DFT (PBEsol) run on monoclinic CoIrAl2Cu2 [C2/m] (remark: doubtful: the cells may differ in a second way, such as a distortion that only some of them made, so their differences needn't come from the stated change) finished: density of states within about 0.2 eV of the Fermi energy = 0.542 states/eV per atom
r2SCAN meta-GGA run on Fe2InTaO6 [R3] (remark: doubtful: the run may have ended in a false, metastable or unconverged electronic or spin state) finished: density of states within about 0.2 eV of the Fermi energy = 0.974 states/eV per atom, spin polarization near E_F = 2.19 %
LDA+SOC run on Mg6SnSiNF [F-43m], -1.6% uniaxial strain along [111] finished: total energy per atom referenced to zero strain = 1.449 meV atom⁻¹, σ (uniaxial, tension positive) = -1.868 GPa
MACE-MPA-0 (machine-learned potential) run on cubic Ba4Ni [Pm-3m] finished: formation energy = 0.04 eV per atom
SevenNet-0 (machine-learned potential) run on monoclinic V2Au [C2/m] finished: cell volume per atom = 14.9 Å^3/atom
r2SCAN meta-GGA run on HfWO5 [C2/m], Cm order with 71% unlike pairs finished: cell volume per atom = 14.1 Å^3/atom
DFT (PBEsol) run on AlB3NP3 [Pm] finished: density of states within about 0.2 eV of the Fermi energy = 0.118 states/eV per atom
AM05 run on rhombohedral Hf2GaC [R3m] (remark: doubtful: the average over energy may be far from the value at the Fermi level itself, and can even change the other way) finished: density of states within about 0.2 eV of the Fermi energy = 0.275 states/eV per atom
HSE06 hybrid DFT run on PdF2-type NiF2 [Pa-3] finished: largest on-site spin moment = 1.807 Bohr magnetons [measured: NiF2 (tetragonal, P42/mnm): ordered moment 2 μB (for Ni, 23 K)]
SevenNet-0 (machine-learned potential) run on orthorhombic Zr2Ti4FeAs2 [Amm2] (remark: without LO-TO splitting) finished: highest phonon wavenumber at q = 0 (without LO–TO splitting) = 230 1/cm
PET-OMat-S (machine-learned potential) run on rhombohedral Ga2In5As2Sb5 [R3m] finished: Voigt–Reuss–Hill shear modulus = 20.68 GPa, Young's modulus (Voigt–Reuss–Hill average) = 53.04 GPa, C11 = 72.09 GPa, C12 = 28.32 GPa, C13 = 21.01 GPa, C33 = 80.86 GPa
SevenNet-0 (machine-learned potential) run on trigonal La3LuSc2O9 [P3m1], -3% (0001) biaxial strain finished: total energy per atom referenced to zero strain = 18.68 meV atom⁻¹, average in-plane normal stress (+ tensile, − compressive) = -7.247 GPa
r2SCAN meta-GGA run on monoclinic Hf3TaS2Te5Se [Pm], +1.5% (010) biaxial strain finished: calculated energy band gap = 0.00 eV
DFT (PBEsol) run on delafossite CuInO2 [R-3m] finished: cell volume per atom = 13.7 Å^3/atom [measured: volume 13.60 Å³/atom (diffraction)]
DFT (PBEsol) run on tetragonal LiAg2NbSe4 [P-42m] finished: compression modulus = 18 GPa
LAK run on tetragonal RbSbV2O6 [I-42m] finished: density of states within about 0.2 eV of the Fermi energy = 0.357 states/eV per atom, spin polarization near E_F = 100 %, largest on-site spin moment = 1.115 Bohr magnetons
PET-MAD-S 1.6 (machine-learned potential) run on Ag2HgSiS2Te2 [C2] finished: compression modulus = 41 GPa
HSE06 hybrid DFT run on hexagonal Cr2ZnN [P63/mmc] finished: density of states within about 0.2 eV of the Fermi energy = 0.417 states/eV per atom, Voigt–Reuss–Hill shear modulus = 124.7 GPa, Young's modulus (Voigt–Reuss–Hill average) = 308.2 GPa, C11 = 363.7 GPa, C12 = 68.55 GPa, C13 = 137.5 GPa
HSE06 hybrid DFT run on pyrite-type SiN2, [001] axis strained uniaxially by -1.2% (remark: doubtful) finished: direction-averaged hole mass m_h (harmonic mean) = 0.671 m_e
DFT (PBEsol) run on monoclinic Ga3In3P2Sb4 [Cm] finished: cell volume per atom = 28.3 Å^3/atom
r2SCAN meta-GGA run on rhombohedral InAl4N2As3 [R3m] finished: density of states within about 0.2 eV of the Fermi energy = 0.056 states/eV per atom
r2SCAN meta-GGA run on orthorhombic SrRuO3 [Imma], -1% (010) biaxial strain finished: lattice parameter along the a axis = 5.479 Å, unit-cell parameter b = 7.879 Å, lattice constant c = 5.574 Å, mass density = 6.533 g/cm³, average distance from each atom to its closest neighbor = 2.077 Å, d_min(Ru–first shell) = 1.972 Å [measured: unstrained SrRuO3 (orthorhombic, Pnma): density 6.484 g/cm³]
MS-B86bl run on orthorhombic ZnSiN2 [Pna21], shear strain of +3% between the [001] and [100] directions finished: electron effective mass = 0.33 m_e
MGGAC run on monoclinic C5H11NO2 [P21/c], at p = 6 GPa (remark: doubtful) finished: electron effective mass = 3.12 m_e